DFT results

| Crystal | Space group | System | Method | Result | measured |
|---|---|---|---|---|---|
| BN | P-6m2 | at 3 GPa | rev-vdW-DF2 | elastic constant C33 65.47 GPa; elastic constant C44 9.91 GPa; Poisson's ratio (Hill average) 0.232 | BN (cubic, F-43m): Poisson's ratio = 0.121 (298 K, isotropic aggregate average from single-crystal elastic constants) |
| CaAlSiH | P3m1 | biaxial ε∥ = -2%, (0001) plane | DFT (PBEsol) | elastic constant C33 63.64 GPa; elastic constant C44 43.32 GPa; energy relative to the unstrained cell 7.948 meV/atom; mean in-plane stress, positive in tension -3.885 GPa; Poisson's ratio (Hill average) 0.225; longitudinal speed of sound in a polycrystal 7.072 km/s | - |
| Ba2NCl | R-3m | - | DFT (PBEsol) | elastic constant C33 82.51 GPa; elastic constant C44 23.79 GPa; Poisson's ratio (Hill average) 0.306; longitudinal speed of sound in a polycrystal 3.836 km/s; transverse speed of sound in a polycrystal 2.030 km/s; elastic Debye temperature 225.3 K | - |
| scheelite-type barium molybdate(VI) | I4_1/a | under an applied pressure of 3 GPa | DFT (PBEsol) | elastic constant C33 95.53 GPa; elastic constant C44 29.88 GPa; Poisson's ratio (Hill average) 0.345; longitudinal speed of sound in a polycrystal 4.640 km/s; transverse speed of sound in a polycrystal 2.256 km/s; elastic Debye temperature 301.7 K | BaMoO4 (I41/a) at ambient pressure: Debye temperature = 295 K (calorimetric, relaxation calorimetry at very low temperatures) |
| Hf2Ge | I4/mcm | - | DFT (PBEsol) | elastic constant C33 279.8 GPa; elastic constant C44 119.0 GPa; Poisson's ratio (Hill average) 0.218; longitudinal speed of sound in a polycrystal 4.684 km/s; transverse speed of sound in a polycrystal 2.814 km/s; elastic Debye temperature 348.9 K | - |
| Sc3AlN4 | I4/mmm | biaxial ε∥ = -0.5%, (001) plane | DFT (PBEsol) | elastic constant C33 424.2 GPa; elastic constant C44 181.5 GPa; energy relative to the unstrained cell 0.832 meV/atom; mean in-plane stress, positive in tension -2.313 GPa; Poisson's ratio (Hill average) 0.200; longitudinal speed of sound in a polycrystal 10.22 km/s | - |
| TaSiAs | P4/nmm | - | DFT (PBEsol) | elastic constant C33 356.1 GPa; elastic constant C44 99.23 GPa; Poisson's ratio (Hill average) 0.238; longitudinal speed of sound in a polycrystal 5.703 km/s; transverse speed of sound in a polycrystal 3.345 km/s; elastic Debye temperature 439.7 K | - |
| chalcopyrite silver aluminum ditelluride | - | - | DFT (PBEsol) | elastic constant C33 62.71 GPa; elastic constant C44 23.80 GPa; Poisson's ratio (Hill average) 0.343; longitudinal speed of sound in a polycrystal 3.687 km/s; transverse speed of sound in a polycrystal 1.803 km/s; elastic Debye temperature 194.2 K | - |
| hexagonal tripotassium antimonide | - | - | DFT (PBEsol) | elastic constant C33 28.94 GPa; elastic constant C44 4.93 GPa; Poisson's ratio (Hill average) 0.277; longitudinal speed of sound in a polycrystal 3.054 km/s; transverse speed of sound in a polycrystal 1.697 km/s; elastic Debye temperature 161.9 K | - |
| Zn2STe | R3m | +2.25% biaxial strain in the (0001) plane | DFT (PBEsol) | elastic constant C33 104.7 GPa; elastic constant C44 24.36 GPa; energy relative to the unstrained cell 7.288 meV/atom; mean in-plane stress, positive in tension 2.497 GPa; Poisson's ratio (Hill average) 0.283; longitudinal speed of sound in a polycrystal 4.201 km/s | - |
| TaMoN2 | P6_3/mmc | - | DFT (PBEsol) | elastic constant C33 832.2 GPa; elastic constant C44 286.3 GPa; Poisson's ratio (Hill average) 0.211; longitudinal speed of sound in a polycrystal 7.618 km/s; transverse speed of sound in a polycrystal 4.612 km/s; elastic Debye temperature 699.1 K | - |
| delafossite silver indium oxide | - | biaxial ε∥ = +4.5%, (0001) plane | DFT (PBEsol) | elastic constant C33 263.2 GPa; elastic constant C44 13.67 GPa; energy relative to the unstrained cell 31.16 meV/atom; mean in-plane stress, positive in tension 7.444 GPa; Poisson's ratio (Hill average) 0.363; longitudinal speed of sound in a polycrystal 4.499 km/s | - |
| beryllium | P6_3/mmc | under an applied pressure of 3 GPa | DFT (PBEsol) | elastic constant C33 403.3 GPa; elastic constant C44 171.7 GPa; Poisson's ratio (Hill average) 0.063; longitudinal speed of sound in a polycrystal 13.48 km/s; transverse speed of sound in a polycrystal 9.205 km/s; elastic Debye temperature 1514 K | Be (P63/mmc) at ambient pressure: C33 = 356.7 GPa (single crystal, 300 K), longitudinal speed of sound = 12.89 km/s (isotropic), transverse speed of sound = 8.71 km/s; Be (hcp, P63/mmc) at ambient pressure: C44 = 162.5 GPa (single crystal), Debye temperature = 1000 K (moderate-temperature value); Be (hexagonal, P63/mmc) at ambient pressure: Poisson's ratio = 0.05 |
| BeZnS2 | R3m | - | DFT (PBEsol) | elastic constant C33 179.0 GPa; elastic constant C44 40.44 GPa; Poisson's ratio (Hill average) 0.278; longitudinal speed of sound in a polycrystal 6.514 km/s; transverse speed of sound in a polycrystal 3.614 km/s; elastic Debye temperature 469.1 K | - |
| LuNi2Si2 | I4/mmm | - | DFT (PBEsol) | elastic constant C33 254.1 GPa; elastic constant C44 86.36 GPa; Poisson's ratio (Hill average) 0.295; longitudinal speed of sound in a polycrystal 5.529 km/s; transverse speed of sound in a polycrystal 2.981 km/s; elastic Debye temperature 409.9 K | - |
| CaAgTeF | P4/nmm | - | DFT-LDA | elastic constant C33 84.62 GPa; elastic constant C44 33.39 GPa; Poisson's ratio (Hill average) 0.311; longitudinal speed of sound in a polycrystal 4.112 km/s; transverse speed of sound in a polycrystal 2.153 km/s; elastic Debye temperature 267.8 K | - |
| CaCSe3 | R-3c | - | DFT (PBEsol) | elastic constant C33 29.53 GPa; elastic constant C44 13.49 GPa; Poisson's ratio (Hill average) 0.367; longitudinal speed of sound in a polycrystal 3.496 km/s; transverse speed of sound in a polycrystal 1.604 km/s; elastic Debye temperature 182.2 K | - |
| α-molybdenum diboride | P6/mmm | - | DFT (PBEsol) | elastic constant C33 413.6 GPa; elastic constant C44 155.1 GPa; highest zone-centre vibration of the computed cell 851.8 cm⁻¹; Poisson's ratio (Hill average) 0.279; longitudinal speed of sound in a polycrystal 8.482 km/s; transverse speed of sound in a polycrystal 4.695 km/s | - |
| w-aluminium nitride | - | - | DFT (PBEsol) | elastic constant C33 356.2 GPa; elastic constant C44 112.0 GPa; Poisson's ratio (Hill average) 0.251; Vickers hardness (empirical estimate) 18.16 GPa; longitudinal speed of sound in a polycrystal 10.54 km/s; transverse speed of sound in a polycrystal 6.077 km/s | C33 = 390 GPa (wurtzite, 300 K), C44 = 120 GPa (wurtzite, 300 K), Poisson's ratio = 0.239 (wurtzite), Knoop hardness = 1200 kgf/mm² (ceramic, 100 g load), longitudinal speed of sound = 10127 m/s (wurtzite), transverse speed of sound = 6360 m/s |
| TaMo3 | P4/mmm | - | DFT (PBEsol) | elastic constant C33 459.3 GPa; elastic constant C44 99.91 GPa; Poisson's ratio (Hill average) 0.308; longitudinal speed of sound in a polycrystal 5.845 km/s; transverse speed of sound in a polycrystal 3.080 km/s; elastic Debye temperature 408.1 K | - |
| wurtzite zinc monoxide | - | ε_[0001] = +2.25%, uniaxial | DFT (PBEsol) | elastic constant C33 234.2 GPa; elastic constant C44 34.95 GPa; energy relative to the unstrained cell 2.378 meV/atom; uniaxial stress, positive in tension 3.447 GPa; Poisson's ratio (Hill average) 0.368; longitudinal speed of sound in a polycrystal 5.870 km/s | unstrained ZnO (P63mc): Poisson's ratio = 0.348 (ceramic, 298 K, 1.8% porosity); unstrained ZnO (wurtzite, P63mc): C44 = 44.3 GPa; unstrained ZnO (zincite, P63mc): C33 = 210.9 GPa (single crystal, 298 K), longitudinal speed of sound = 6.4 km/s |
| Na2Zn | I4/mcm | - | DFT (PBEsol) | elastic constant C33 58.92 GPa; elastic constant C44 8.58 GPa; Drude plasma energy (mean over directions) 5.291 eV; Drude plasma energy (in the basal plane) 4.226 eV; Drude plasma energy (along c) 6.947 eV; resistivity times mean free path, ρλ (mean over directions) 15.05 10⁻¹⁶ Ω m² | - |
| AlBP2 | R3m | - | DFT (PBEsol) | elastic constant C33 282.6 GPa; elastic constant C44 61.06 GPa; Poisson's ratio (Hill average) 0.227; Vickers hardness (empirical estimate) 10.90 GPa; longitudinal speed of sound in a polycrystal 8.835 km/s; transverse speed of sound in a polycrystal 5.250 km/s | - |
| GaInN2 | P-4m2 | - | DFT (PBEsol) | elastic constant C33 220.0 GPa; elastic constant C44 104.9 GPa; Poisson's ratio (Hill average) 0.298; Vickers hardness (empirical estimate) 11.16 GPa; longitudinal speed of sound in a polycrystal 6.228 km/s; transverse speed of sound in a polycrystal 3.340 km/s | - |